Calculated properties

(001) ZnSeO4 surface in P2/c, No. 13, film thickness 9.6 Å / WC (remark: doubtful: the cells may differ in a second way, such as a distortion that only some of them made, so their differences needn't come from the stated change) / VBM depth below vacuum 8.22 eV
(11-20) ZnCdSSe surface in R3m, No. 160, film thickness 6.1 Å / PBEsol / VBM depth below vacuum 5.79 eV
(010) SnGeN2 surface in Ima2, No. 46, film thickness 11.5 Å / HSE06@PBE / VBM depth below vacuum 4.68 eV
(11-20) Zn5SeTe4 surface in R3m, No. 160, film thickness 8.5 Å / PBEsol / VBM depth below vacuum 5.27 eV
orthorhombic NaO4Cl in Cmcm, (001) surface, 14.2 Å film / PBEsol / VBM depth below vacuum 7.62 eV
ZrTiO4 in C2/m, (001) surface, 14.5 Å film / r2SCAN / VBM depth below vacuum 7.18 eV
4H-SnS2 in P63mc, sheet, 5 layers / r2SCAN+rVV10 (remark: doubtful) / VBM depth below vacuum 6.88 eV; vs measured: SnS2 (P-3m1): ionisation energy = 6.54 eV
(100) alpha-cristobalite SiO2 surface in P4_12_12, No. 92, film thickness 5.0 Å / SCAN / VBM depth below vacuum 9.01 eV; vs measured: SiO2 (amorphous): ionisation energy = 9.4 eV
(11-20) Cd2SeTe surface in P3m1, No. 156, film thickness 6.8 Å / r2SCAN / VBM depth below vacuum 5.87 eV
(11-20) NaNCO surface in R3m, No. 160, film thickness 6.9 Å / HSE06@PBE / VBM depth below vacuum 7.18 eV
(001) B1 MgO surface, film thickness 4.3 Å / PBE / VBM depth below vacuum 5.28 eV; vs measured: MgO (Fm-3m): ionisation energy = 9.1 eV (UPS)
(110) rocksalt RbH surface in Fm-3m, No. 225, film thickness 12.6 Å / PBEsol / VBM depth below vacuum 3.15 eV
brucite (MgH2O2), nanosheet, 3 monolayers / r2SCAN+D4 / VBM depth below vacuum 4.75 eV
zinc-blende AlAs in F-43m, (110) surface, 10.1 Å film / LDA / VBM depth below vacuum 5.52 eV; vs measured: AlAs (F-43m): ionisation energy = 6 eV
(11-20) Al2GaIn2As5 surface in R3m, No. 160, film thickness 6.2 Å / r2SCAN+rVV10 / VBM depth below vacuum 5.40 eV
(010) GaIn3P4 surface in Cm, No. 8, film thickness 10.2 Å / HSE06@PBE / VBM depth below vacuum 5.70 eV
Ag2CO3 in P21/m, (001) surface, 10.0 Å film / RPBE / VBM depth below vacuum 5.83 eV
(001) BiAsO4 surface in I4_1/a, No. 88, film thickness 5.9 Å / RPBE / VBM depth below vacuum 7.16 eV
(110) zincblende CdO surface, film thickness 14.6 Å / r2SCAN+D4 / VBM depth below vacuum 5.87 eV
Hg2GeO4 in Fddd, No. 70, nanosheet, 1L / HSE06@PBE / VBM depth below vacuum 8.21 eV
Janus SnSSe in P3m1, No. 156, nanosheet, 5 monolayers / LDA (remark: doubtful) / VBM depth below vacuum 5.64 eV
α-GeSe, nanosheet, 2 monolayers / rev-vdW-DF2 / VBM depth below vacuum 4.71 eV; vs measured: GeSe (orthorhombic (GeS-type, Pnma)): ionisation energy = 5.47 eV (photoemission)
(001) MgC2 surface in I4/mmm, No. 139, film thickness 11.2 Å / PBE / VBM depth below vacuum 6.92 eV
ZrO2 in P42/nmc, (100) surface, 10.8 Å film / r2SCAN / VBM depth below vacuum 6.09 eV